Simulation summary

EAM (force field) predicts that Fe6CoPt (space group P4/mmm) (+2% biaxial strain in the (001) plane) has a volume of 11.6 Å³/atom.
GGA-PBE gives SnMoS4 (space group #74) a volume of 23.3 Å³/atom.
Experiment gives Al2O3 (R-3c) a volume of 8.47 Å³/atom (diffraction). SevenNet-l3i5+D3(BJ) (machine-learned potential) gives Al2O3 (space group #160) a volume of 9.1 Å³/atom.
rev-vdW-DF2 predicts that BaAl2ZrO6 (space group #11) (pressure: 6 GPa) has a volume of 13.3 Å³/atom.
PET-OMat-S (machine-learned potential) gives NiCuSe2S2 (space group #10) a volume of 17.6 Å³/atom.
Measurements on unstrained Fe5B2P (I4/mcm) find a volume of 9.70 Å³/atom (diffraction). PET-OMat-S (machine-learned potential) gives Fe5B2P (space group I4/mcm) (+1.5% biaxial strain in the (001) plane) a volume of 9.6 Å³/atom.
SevenNet-l3i5 (machine-learned potential) gives PbSn4Te5 (space group #139) a volume of 33.5 Å³/atom.
GGA-PBEsol gives HfMoN (space group #6) a volume of 13.3 Å³/atom.
In experiments on SnSe2 (P-3m1), the volume is 25.64 Å³/atom (diffraction). PET-OMat-S+D3(BJ) (machine-learned potential) predicts that 1T-SnSe2 (space group #164) has a volume of 25.7 Å³/atom.
In experiments on YTaO4 (P2/c) at ambient pressure, the volume is 12.25 Å³/atom (diffraction). DFT-LDA gives YTaO4 (space group Cmmm) (at 7.5 GPa) a volume of 12.3 Å³/atom.
SevenNet-0 (machine-learned potential) predicts that GaAl (space group R-3m) has a volume of 17.4 Å³/atom.
Experiment gives In2O3 (R-3c) a volume of 12.61 Å³/atom (diffraction). r²SCAN predicts that corundum-type In2O3 has a volume of 12.8 Å³/atom.
r²SCAN gives Ba3Ru2S7 (space group #12) (pressure: 1 GPa) a volume of 22.8 Å³/atom.
DFT-LDA predicts that Mg3Cd4HgSe8 (space group #6) has a volume of 26.7 Å³/atom.
When SnO2 (P42/mnm) is measured, the volume is 11.92 Å³/atom (diffraction). r2SCAN+D3(BJ) gives cassiterite (SnO2) a volume of 12.0 Å³/atom.
In experiments on CrSb (P63/mmc) at ambient pressure, the volume is 19.88 Å³/atom (diffraction). DFT-LDA gives NiAs-type CrSb (space group P63/mmc) (at 10 GPa) a volume of 17.1 Å³/atom.
rev-vdW-DF2 gives B6N5Sb (space group Cm) a volume of 12.4 Å³/atom.
GFN1-xTB (tight binding) gives Ge7Si (space group #156) (-0.75% strain applied along the [11-20] axis) a volume of 23.9 Å³/atom.
GGA-PBE predicts that HfWO4 (space group P21) (-1.5% biaxial strain in the (001) plane) has a volume of 11.0 Å³/atom.
In the lab, unstrained TiN (Fm-3m) shows a volume of 9.51 Å³/atom (diffraction). GGA-PBE gives δ-TiN (+3% strain applied along the [001] axis) a volume of 9.8 Å³/atom.
In experiments on InSb (F-43m), the volume is 33.85 Å³/atom (diffraction). PBE+D3 gives wurtzite InSb (space group P63mc) a volume of 35.2 Å³/atom.
Measurements on unstrained LuOs3B2 (P6/mmm) find a volume of 13.16 Å³/atom (diffraction). GGA-PBE predicts that LuOs3B2 (space group #191) ((10-10)-plane biaxial strain: -0.8%) has a volume of 13.1 Å³/atom.
GGA-PBEsol predicts that Cs2AgSbBr6 (space group #123) (P4/mmm configuration, 33% heteroatomic pairs) has a volume of 34.5 Å³/atom.
PET-OMAD-S (machine-learned potential) gives GeSiO4 (space group #65) (+1.6% strain applied along the [100] axis) a volume of 8.7 Å³/atom.